Within GGA-PBE, the strontium zirconium titanium oxide Sr2ZrTiO6 (P4/mmm) is found to have a volume of 13.3 Å3/atom. Within SevenNet-0 (machine-learned potential), KAsCO (R3m) is found to have a formation energy per atom of -0.45 eV atom⁻¹. NiAs-type CuSn (P63/mmc) was studied in GGA-PBE, where its D(E_F) equals 0.328 states/eV per atom and its mean magnitude of the group velocity on the Fermi surface equals 11.41 10⁵ m/s. Sn2GeC (P-4m2) was studied in SevenNet-0 (machine-learned potential) (remark: doubtful: it relaxed to a cell whose proportions differ from the given one's by over 8%; without LO-TO splitting), where its highest-frequency Γ mode without LO–TO splitting equals 485 cm⁻¹. Within AM05, ordered Sn0.75Si0.25O2 (Pmmm) (under biaxial strain of -2% in the (010) plane) is found to have a calculated energy band gap of 0.92 eV. the Mo-Ru-Al compound MoRu2Al (Fm-3m) was studied in MACE-MPA-0 (machine-learned potential), where its min. optical phonon freq. at Γ (imag. as negative) equals 107.0 cm⁻¹. ordered Ge0.125Si0.875 (P-43m) (+2% uniaxial strain parallel to [111]) was studied in GFN1-xTB (tight binding) (remark: without LO-TO splitting), where its highest-frequency Γ mode without LO–TO splitting equals 433 cm⁻¹. Within SCAN, TiAlBaLaO6 (F-43m) is found to have a formation energy per atom of -3.56 eV atom⁻¹. Within GGA-PBEsol, NbMoRu6 (P-6m2) is found to have a calculated density of 11.77 g cm⁻³, a nearest-neighbor distance averaged over all atoms of 2.679 Å, an a-axis lattice constant of 5.466 Å, a unit-cell edge length c of 4.335 Å and a Nb-site bond length averaged over the 12 nearest neighbours of 2.712 Å. ordered Mg0.5Zn0.5O (P3m1) was studied in PET-OMat-S (machine-learned potential), where its volume equals 12.3 Å3/atom. Within GGA-PBE, Ti2N2O (Cmc21) is found to have an a-axis lattice constant of 10.09 Å, a b of 6.051 Å, a unit-cell edge length c of 5.463 Å, a calculated density of 2.784 g cm⁻³, a nearest-neighbor distance averaged over all atoms of 1.857 Å and a shortest N–neighbor distance in the first coordination shell of 1.907 Å. Within SevenNet-l3i5 (machine-learned potential), Ge2N2O (Cmc21) (-2.4% biaxial strain in the (100) plane) is found to have a strain energy of 9.052 meV per atom and a half-trace of the in-plane stress tensor (compression negative) of -4.229 GPa. the strontium nickel vanadium oxide Sr3NiVO7 (I4mm) was studied in r²SCAN, where its net spin moment equals 0.08 Bohr magnetons per atom. cubic perovskite CaCsBr3 (Pm-3m) was studied in r²SCAN, where its m_e* equals 0.35 m0. Within GGA-PBE, Ba3Mg2Bi3 (P-4m2) (at 6 GPa) is found to have a calculated energy band gap of 0.00 eV. ordered Sb2Se0.75Te0.25 (P3m1) (-3.6% equibiaxial strain in (0001), other strain components zero) was studied in GGA-PBE (remark: doubtful), where its mean density of states in a window of roughly ±0.4 eV centred on E_F equals 0.415 states/eV per atom. Within PET-OMAD-S (machine-learned potential), PdPtCo2O4 (C2/m) is found to have a min. optical phonon freq. at Γ (imag. as negative) of 123.7 cm⁻¹. Within SevenNet-l3i5 (machine-learned potential), the titanium nickel silicide Ti7NiSi8 (Pm) (under biaxial strain of -2.4% in the (001) plane) is found to have a strain energy of 14.62 meV per atom and a half-trace of the in-plane stress tensor (compression negative) of -6.991 GPa. Within Stillinger-Weber (force field), CdZnSe2 (R3m) is found to have a G_VRH of 30.04 GPa, an E_Hill of 77.28 GPa, an elastic modulus C11 of 112.5 GPa, an elastic modulus C12 of 43.00 GPa, an elastic modulus C13 of 34.60 GPa and an elastic modulus C33 of 95.82 GPa. orthorhombic BaI2 (Pnma) (+2.25% uniaxial strain parallel to [100]) was studied in GGA-PBE, where its a-axis lattice constant equals 9.173 Å, its b equals 5.370 Å, its unit-cell edge length c equals 10.79 Å, its calculated density equals 4.890 g cm⁻³, its nearest-neighbor distance averaged over all atoms equals 3.541 Å and its shortest Ba–neighbor distance in the first coordination shell equals 3.514 Å. In the lab, BaI2 (Pnma) shows a = 8.922, b = 5.304, c = 10.695 Å (quoted from Brackett et al., on the paper's own axes). In the lab, unstrained BaI2 (Pnma) shows a density of 5.15 g/cm³ (printed as specific gravity). Within GGA-PBEsol, Ta3Nb3V2N8 (P3m1) (-1% uniaxial strain along [11-20]) is found to have a mean density of states in a window of roughly ±0.4 eV centred on E_F of 0.130 states/eV per atom, a strain energy of 1.806 meV per atom and a tension-positive uniaxial stress of -5.608 GPa. the barium iron cobalt arsenide BaFeCoAs2 (I-4m2) (under biaxial strain of +1.2% in the (100) plane) was studied in MACE-MPA-0 (machine-learned potential), where its strain energy equals 2.510 meV per atom and its half-trace of the in-plane stress tensor (compression negative) equals 1.698 GPa. the niobium nitride NbN (P63mc) was studied in GGA-PBE, where its volume equals 13.2 Å3/atom. In experiments on NbN (Fm-3m), the volume is 10.52 Å³/atom (diffraction). the Ni-Al compound NiAl3 (C2/m) was studied in GGA-PBE, where its mean density of states in a window of roughly ±0.2 eV centred on E_F equals 0.463 states/eV per atom. Within MACE-MPA-0 (machine-learned potential), the cobalt rhodium nickel phosphide Co2RhNiP2 (P-62m) (+1% uniaxial strain parallel to [0001]) is found to have a strain energy of 0.459 meV per atom and a tension-positive uniaxial stress of 1.303 GPa. Within Stillinger-Weber (force field), CdHg3Zn2Te6 (P3m1) is found to have a compression modulus of 46 GPa. Within HSE, LiZnP (F-43m) is found to have a calculated minimum direct band gap of 2.912 eV. Within GGA-PBE, the Y-Mn-Fe-Co compound Y2Mn5Fe6Co6 (R-3m) is found to have a volume of 12.8 Å3/atom. Al2PAs (R3m) was studied in SevenNet-l3i5 (machine-learned potential), where its elastic modulus C44 equals 31.18 GPa, its ν (Hill average) equals 0.296, its calculated Vickers hardness (empirical relation) equals 5.459 GPa, its longitudinal acoustic velocity (polycrystalline average) equals 6.434 km s⁻¹, its v_t (polycrystal) equals 3.465 km s⁻¹ and its elastic Debye temperature θ_D equals 410.8 K. Within DFT-LDA, hcp Ta is found to have a calculated density of 16.92 g cm⁻³, a nearest-neighbor distance averaged over all atoms of 2.844 Å, an a-axis lattice constant of 2.844 Å, a unit-cell edge length c of 5.071 Å and a Ta-site bond length averaged over the 12 nearest neighbours of 2.932 Å. Experiment gives Ta (Im-3m) a density of 16.6 g/cm³ (bulk). Within GGA-PBE, Cd2HgS3 (P3m1) (+1% biaxial strain in the (0001) plane) is found to have a m_h* (harmonic average over directions) of 0.137 m0, a strain energy of 1.250 meV per atom and a half-trace of the in-plane stress tensor (compression negative) of 0.902 GPa. Within GGA-PBE, the vanadium oxide V2O5 (I4/mmm) (constrained to the Ta2O5 lattice) is found to have a mean density of states in a window of roughly ±0.2 eV centred on E_F of 0.405 states/eV per atom.